Computed values

| Compound | Space group | Case | Method | Remark | Result | measured |
|---|---|---|---|---|---|---|
| rock-salt PbTe | - | - | PBE | - | lattice constant a 6.554 Å; ρ_calc 7.898 g/cm³; mean nearest-neighbor separation 3.277 Å; d_min(Pb–any atom) 3.277 Å | a = 6.45 Å (cubic NaCl type, 300 K), density 8.16 g/cm³ (altaite, 293 K) |
| SbGaSe₂Te | No. 8 | -1% (100) biaxial strain | PBE+D3(BJ) | - | lattice constant a 18.95 Å; lattice parameter b 3.904 Å; c 6.835 Å; ρ_calc 6.312 g/cm³; mean nearest-neighbor separation 2.714 Å; minimum first-shell coordination distance d_min of Sb 2.742 Å | - |
| LaGdO₂S | No. 156 | +3% axial strain in the [11-20] direction | PBE | - | lattice constant a 3.972 Å; c 6.762 Å; ρ_calc 6.351 g/cm³; mean nearest-neighbor separation 2.450 Å; minimum first-shell coordination distance d_min of La 2.393 Å; longest La bond length in the first coordination shell 2.418 Å | - |
| YSc₂Al₃N₆ | No. 38 | - | r2SCAN | - | lattice constant a 4.458 Å; lattice parameter b 4.490 Å; c 12.79 Å; ρ_calc 4.460 g/cm³; mean nearest-neighbor separation 2.052 Å | - |
| ZrNiAl | No. 189 | - | PBEsol | - | lattice constant a 6.814 Å; c 3.487 Å; ρ_calc 6.285 g/cm³; mean nearest-neighbor separation 2.560 Å; minimum first-shell coordination distance d_min of Ni 2.431 Å; longest Ni bond length in the first coordination shell 2.699 Å | a = 6.915 Å (X-ray diffraction) |
| GaAlSb₂ | No. 8 | -1.6% axial strain in the [001] direction | LDA | - | lattice constant a 16.07 Å; lattice parameter b 4.315 Å; c 10.10 Å; ρ_calc 5.026 g/cm³; mean nearest-neighbor separation 2.622 Å; minimum first-shell coordination distance d_min of Ga 2.610 Å | - |
| SnGe₃Se₄ | No. 6 | - | rev-vdW-DF2 | doubtful | lattice constant a 4.437 Å; minimum first-shell coordination distance d_min of Sn 2.787 Å | - |
| Sc₂H₃P₃O₉ | No. 176 | - | PBE | - | lattice constant a 8.543 Å; c 7.801 Å; ρ_calc 2.222 g/cm³; mean nearest-neighbor separation 1.551 Å; minimum first-shell coordination distance d_min of O 1.532 Å; longest O bond length in the first coordination shell 1.556 Å | a = 8.306, c = 7.697 Å (293 K, diffraction) |
| PtCu₃Al₈ | No. 21 | -3% (100) biaxial strain | PBEsol | - | lattice constant a 5.042 Å; lattice parameter b 8.227 Å; c 8.335 Å; ρ_calc 5.778 g/cm³; mean nearest-neighbor separation 2.518 Å; minimum first-shell coordination distance d_min of Cu 2.511 Å | - |
| Co₃Al₅ | No. 6 | +1% (001) biaxial strain | PBEsol | - | lattice constant a 4.316 Å; lattice parameter b 2.791 Å; c 8.723 Å; ρ_calc 5.080 g/cm³; mean nearest-neighbor separation 2.422 Å; minimum first-shell coordination distance d_min of Al 2.358 Å | - |
| FeSn₂ | No. 69 | -2% axial strain in the [001] direction | PBE | - | lattice constant a 5.224 Å; lattice parameter b 9.309 Å; c 9.328 Å; ρ_calc 8.588 g/cm³; mean nearest-neighbor separation 2.734 Å; minimum first-shell coordination distance d_min of Sn 2.793 Å | - |
| Ti₃Mo₃Co₇ | No. 160 | - | r2SCAN | - | lattice constant a 4.702 Å; c 25.40 Å; ρ_calc 8.644 g/cm³; mean nearest-neighbor separation 2.463 Å; minimum first-shell coordination distance d_min of Ti 2.552 Å; longest Ti bond length in the first coordination shell 2.861 Å | - |